## geikielite (MgTiO3) (space group R-3)
HSE results
phonon thermal conductivity along a at 300 K from the BTE with HSE06 force constants: 11.47 W/mK
lattice thermal conductivity along the b axis at 300 K from the Boltzmann transport equation with HSE06: 11.47 W/mK
lattice part of the thermal conductivity parallel to c at 300 K (Boltzmann transport theory, HSE06 hybrid DFT): 10.48 W/mK
phonon MFP at 50% of cumulative κ_L at 300 K from the HSE06 Boltzmann transport equation: 43.7 nm
average isotopically pure lattice thermal conductivity at 300 K (BTE, HSE06): 11.26 W/mK
four-phonon scattering rate normalized to the total rate for heat-carrying phonons at 300 K (BTE at the HSE06 level): 4.4 %
measured: thermal conductivity = 6.7 W/(m K) (ceramic, 298 K, 1.7% porosity), thermal conductivity = 7.53 W/(m K) (commercial dielectric ceramic grade)

## Ga3O3N (space group R-3m)
HSE results
phonon thermal conductivity along a at 300 K from the BTE with HSE06 force constants: 14.48 W/mK
lattice thermal conductivity along the b axis at 300 K from the Boltzmann transport equation with HSE06: 14.48 W/mK
lattice part of the thermal conductivity parallel to c at 300 K (Boltzmann transport theory, HSE06 hybrid DFT): 14.77 W/mK
phonon MFP at 50% of cumulative κ_L at 300 K from the HSE06 Boltzmann transport equation: 118.7 nm
average isotopically pure lattice thermal conductivity at 300 K (BTE, HSE06): 14.69 W/mK
four-phonon scattering rate normalized to the total rate for heat-carrying phonons at 300 K (BTE at the HSE06 level): 8.5 %

## Sr2Zr7O16 (space group R-3, No. 148)
HSE results
phonon thermal conductivity along a at 300 K from the BTE with HSE06 force constants: 5.43 W/mK
lattice thermal conductivity along the b axis at 300 K from the Boltzmann transport equation with HSE06: 5.43 W/mK
lattice part of the thermal conductivity parallel to c at 300 K (Boltzmann transport theory, HSE06 hybrid DFT): 6.40 W/mK
phonon MFP at 50% of cumulative κ_L at 300 K from the HSE06 Boltzmann transport equation: 36.1 nm
average isotopically pure lattice thermal conductivity at 300 K (BTE, HSE06): 5.77 W/mK
four-phonon scattering rate normalized to the total rate for heat-carrying phonons at 300 K (BTE at the HSE06 level): 3.8 %

## chalcopyrite CuGaTe2
HSE results
phonon thermal conductivity along a at 300 K from the BTE with HSE06 force constants: 9.78 W/mK
lattice thermal conductivity along the b axis at 300 K from the Boltzmann transport equation with HSE06: 9.78 W/mK
lattice part of the thermal conductivity parallel to c at 300 K (Boltzmann transport theory, HSE06 hybrid DFT): 10.24 W/mK
phonon MFP at 50% of cumulative κ_L at 300 K from the HSE06 Boltzmann transport equation: 159.7 nm
average isotopically pure lattice thermal conductivity at 300 K (BTE, HSE06): 10.11 W/mK
four-phonon scattering rate normalized to the total rate for heat-carrying phonons at 300 K (BTE at the HSE06 level): 15.0 %
measured: thermal conductivity = 0.064 W/(cm K) (chalcopyrite)

## β-Ga2O3
HSE results
phonon thermal conductivity along a at 300 K from the BTE with HSE06 force constants: 12.56 W/mK
lattice thermal conductivity along the b axis at 300 K from the Boltzmann transport equation with HSE06: 20.67 W/mK
lattice part of the thermal conductivity parallel to c at 300 K (Boltzmann transport theory, HSE06 hybrid DFT): 15.57 W/mK
phonon MFP at 50% of cumulative κ_L at 300 K from the HSE06 Boltzmann transport equation: 67.4 nm
average isotopically pure lattice thermal conductivity at 300 K (BTE, HSE06): 16.49 W/mK
four-phonon scattering rate normalized to the total rate for heat-carrying phonons at 300 K (BTE at the HSE06 level): 5.7 %
measured: thermal conductivity = 21 W/(m K) (β)

## CaZn7O8 (space group P3m1, No. 156)
HSE results
phonon thermal conductivity along a at 300 K from the BTE with HSE06 force constants: 15.97 W/mK
lattice thermal conductivity along the b axis at 300 K from the Boltzmann transport equation with HSE06: 15.97 W/mK
lattice part of the thermal conductivity parallel to c at 300 K (Boltzmann transport theory, HSE06 hybrid DFT): 16.97 W/mK
phonon MFP at 50% of cumulative κ_L at 300 K from the HSE06 Boltzmann transport equation: 75.5 nm
average isotopically pure lattice thermal conductivity at 300 K (BTE, HSE06): 17.20 W/mK
four-phonon scattering rate normalized to the total rate for heat-carrying phonons at 300 K (BTE at the HSE06 level): 9.0 %

## Ba4HfO6 (space group R-3c)
HSE results
phonon thermal conductivity along a at 300 K from the BTE with HSE06 force constants: 1.67 W/mK
lattice thermal conductivity along the b axis at 300 K from the Boltzmann transport equation with HSE06: 1.67 W/mK
lattice part of the thermal conductivity parallel to c at 300 K (Boltzmann transport theory, HSE06 hybrid DFT): 2.61 W/mK
phonon MFP at 50% of cumulative κ_L at 300 K from the HSE06 Boltzmann transport equation: 9.2 nm
average isotopically pure lattice thermal conductivity at 300 K (BTE, HSE06): 1.99 W/mK
four-phonon scattering rate normalized to the total rate for heat-carrying phonons at 300 K (BTE at the HSE06 level): 10.6 %

## CdTe (space group P63mc, No. 186)
HSE results
phonon thermal conductivity along a at 300 K from the BTE with HSE06 force constants: 5.21 W/mK
lattice thermal conductivity along the b axis at 300 K from the Boltzmann transport equation with HSE06: 5.21 W/mK
lattice part of the thermal conductivity parallel to c at 300 K (Boltzmann transport theory, HSE06 hybrid DFT): 4.67 W/mK
phonon MFP at 50% of cumulative κ_L at 300 K from the HSE06 Boltzmann transport equation: 177.6 nm
average isotopically pure lattice thermal conductivity at 300 K (BTE, HSE06): 5.10 W/mK
four-phonon scattering rate normalized to the total rate for heat-carrying phonons at 300 K (BTE at the HSE06 level): 21.8 %
measured: CdTe (F-43m): thermal conductivity = 0.06 W/(cm K) (300 K); CdTe (cubic, F-43m): thermal conductivity = 6.3 W/(m K) (300 K)

## NdBO3 (space group P-1, No. 2)
HSE results
phonon thermal conductivity along a at 300 K from the BTE with HSE06 force constants: 3.70 W/mK
lattice thermal conductivity along the b axis at 300 K from the Boltzmann transport equation with HSE06: 3.61 W/mK
lattice part of the thermal conductivity parallel to c at 300 K (Boltzmann transport theory, HSE06 hybrid DFT): 3.83 W/mK
phonon MFP at 50% of cumulative κ_L at 300 K from the HSE06 Boltzmann transport equation: 23.4 nm
average isotopically pure lattice thermal conductivity at 300 K (BTE, HSE06): 3.58 W/mK
four-phonon scattering rate normalized to the total rate for heat-carrying phonons at 300 K (BTE at the HSE06 level): 7.0 %

## AlSiTe (space group R-3m, No. 166)
HSE06+D3 results
phonon thermal conductivity along a at 300 K from the BTE with HSE06 force constants: 30.57 W/mK
lattice thermal conductivity along the b axis at 300 K from the Boltzmann transport equation with HSE06: 30.57 W/mK
lattice part of the thermal conductivity parallel to c at 300 K (Boltzmann transport theory, HSE06 hybrid DFT): 3.78 W/mK
four-phonon scattering rate normalized to the total rate for heat-carrying phonons at 300 K (BTE at the HSE06 level): 9.9 %
lattice contribution to the thermal conductivity at 300 K, maximum over all directions (Boltzmann transport, HSE06): 30.57 W/mK
phonon MFP at 50% of cumulative κ_L at 300 K from the HSE06 Boltzmann transport equation: 83.9 nm

## half-Heusler TiPtGe
HSE results
phonon thermal conductivity along a at 300 K from the BTE with HSE06 force constants: 30.16 W/mK
lattice thermal conductivity along the b axis at 300 K from the Boltzmann transport equation with HSE06: 30.16 W/mK
lattice part of the thermal conductivity parallel to c at 300 K (Boltzmann transport theory, HSE06 hybrid DFT): 30.16 W/mK
phonon MFP at 50% of cumulative κ_L at 300 K from the HSE06 Boltzmann transport equation: 145.7 nm
average isotopically pure lattice thermal conductivity at 300 K (BTE, HSE06): 31.32 W/mK
four-phonon scattering rate normalized to the total rate for heat-carrying phonons at 300 K (BTE at the HSE06 level): 2.6 %

## CaFe2O4-type SrY2O4
HSE results
phonon thermal conductivity along a at 300 K from the BTE with HSE06 force constants: 2.77 W/mK
lattice thermal conductivity along the b axis at 300 K from the Boltzmann transport equation with HSE06: 6.68 W/mK
lattice part of the thermal conductivity parallel to c at 300 K (Boltzmann transport theory, HSE06 hybrid DFT): 2.60 W/mK
phonon MFP at 50% of cumulative κ_L at 300 K from the HSE06 Boltzmann transport equation: 15.3 nm
average isotopically pure lattice thermal conductivity at 300 K (BTE, HSE06): 4.03 W/mK
four-phonon scattering rate normalized to the total rate for heat-carrying phonons at 300 K (BTE at the HSE06 level): 13.0 %
measured: thermal conductivity = 7.6 W/(m K) (polycrystal, 300 K, 98.8% dense, laser flash), thermal conductivity = 7.6 W/(m K) (polycrystal, 99% dense, 300 K, laser flash with DSC heat capacity)

## BiRhS (space group P213, No. 198)
HSE results
phonon thermal conductivity along a at 300 K from the BTE with HSE06 force constants: 30.02 W/mK
lattice thermal conductivity along the b axis at 300 K from the Boltzmann transport equation with HSE06: 30.02 W/mK
lattice part of the thermal conductivity parallel to c at 300 K (Boltzmann transport theory, HSE06 hybrid DFT): 30.02 W/mK
phonon MFP at 50% of cumulative κ_L at 300 K from the HSE06 Boltzmann transport equation: 474.5 nm
average isotopically pure lattice thermal conductivity at 300 K (BTE, HSE06): 30.07 W/mK
four-phonon scattering rate normalized to the total rate for heat-carrying phonons at 300 K (BTE at the HSE06 level): 5.6 %

## ilmenite-type MgGeO3 (space group R-3, No. 148)
HSE results
phonon thermal conductivity along a at 300 K from the BTE with HSE06 force constants: 17.60 W/mK
lattice thermal conductivity along the b axis at 300 K from the Boltzmann transport equation with HSE06: 17.60 W/mK
lattice part of the thermal conductivity parallel to c at 300 K (Boltzmann transport theory, HSE06 hybrid DFT): 13.68 W/mK
phonon MFP at 50% of cumulative κ_L at 300 K from the HSE06 Boltzmann transport equation: 62.1 nm
average isotopically pure lattice thermal conductivity at 300 K (BTE, HSE06): 16.71 W/mK
four-phonon scattering rate normalized to the total rate for heat-carrying phonons at 300 K (BTE at the HSE06 level): 3.0 %

## olivine-type CaMgGeO4
HSE results
phonon thermal conductivity along a at 300 K from the BTE with HSE06 force constants: 4.53 W/mK
lattice thermal conductivity along the b axis at 300 K from the Boltzmann transport equation with HSE06: 6.52 W/mK
lattice part of the thermal conductivity parallel to c at 300 K (Boltzmann transport theory, HSE06 hybrid DFT): 6.98 W/mK
phonon MFP at 50% of cumulative κ_L at 300 K from the HSE06 Boltzmann transport equation: 37.3 nm
average isotopically pure lattice thermal conductivity at 300 K (BTE, HSE06): 6.10 W/mK
four-phonon scattering rate normalized to the total rate for heat-carrying phonons at 300 K (BTE at the HSE06 level): 3.4 %